rock-salt CsI, biaxially strained by +3% in the (001) plane; GGA-PBEsol; volume 58.9 Å³/atom; vs expt.: unstrained CsI (Pm-3m): volume 47.62 Å³/atom (diffraction)
Pt₃PdGe₂Si₂ (Pm), at a pressure of 2 GPa; r2SCAN meta-GGA; volume 15.5 Å³/atom
CoPtSi2 (P21); DFT-LDA; volume 12.2 Å³/atom
GeSiC₂ (P3m1), biaxially strained by +3.6% in the (11-20) plane; MACE-MPA-0 (machine-learned potential); volume 12.2 Å³/atom
SnGe₂Te₃ (I4/mmm); GGA-PBEsol; volume 27.6 Å³/atom
WRuCuAl (Pmmm), at a pressure of 7.5 GPa; MACE-MPA-0 (machine-learned potential); volume 13.8 Å³/atom
WTiO4 (P2/c); GGA-PBE; volume 10.9 Å³/atom
Ga₃AsP₂O₁₂ (C2), biaxially strained by -1.6% in the (001) plane; CHGNet 0.3.0 (machine-learned potential); volume 13.7 Å³/atom
AlPO₄ (Pnma); DFT-LDA; volume 9.6 Å³/atom; vs expt.: AlPO4 (P3121): volume 12.89 Å³/atom (diffraction)
V2TaMoC4 (C2/m); GGA-PBEsol; volume 9.7 Å³/atom
Ga4NAs2Sb (Pmm2); PET-OMat-S (machine-learned potential); volume 21.4 Å³/atom
ThGeO₄ (I4₁/a), biaxially strained by +1.5% in the (001) plane; r2SCAN+D3(BJ); volume 12.9 Å³/atom; vs expt.: unstrained ThGeO4 (I41/amd): volume 14.24 Å³/atom (diffraction)
LaRu3Si2 (P6/mmm), +1% biaxial strain in the (10-10) plane; PET-OMat-S (machine-learned potential); volume 17.1 Å³/atom; vs expt.: unstrained LaRu3Si2 (P63/m): volume 16.55 Å³/atom (diffraction)
Ni₄Sn₃Si (Pm), biaxially strained by +3% in the (010) plane; GGA-PBEsol; volume 15.4 Å³/atom
Ba₂ZrTiO₆ (P4/mmm); GGA-PBEsol; volume 13.6 Å³/atom
Cs₂Pb₂Cl₃I₃ (Pmm2), at a pressure of 1 GPa; GGA-PBE; volume 42.7 Å³/atom
CdZnIn₄O₈ (F-43m); MACE-MPA-0 (machine-learned potential); volume 13.9 Å³/atom
Chevrel phase Mo₆CaS₈; DFT-LDA; volume 17.4 Å³/atom
YInN2 (Cm); GGA-PBEsol; volume 13.4 Å³/atom
Cs2InYBr6 (Fm-3m); PBE+SOC; volume 43.0 Å³/atom
LaB₁₂Pb (P4/mmm); DFT-LDA; volume 10.1 Å³/atom
Ba₂CdGeO₅ (Pmm2), at a pressure of 12 GPa; r2SCAN meta-GGA; volume 15.0 Å³/atom
Mg₄Se₃Te (Cm), biaxially strained by -1.5% in the (001) plane; GGA-PBEsol; volume 27.4 Å³/atom
GeSb2Te4 (I-4m2); RPBE; volume 34.2 Å³/atom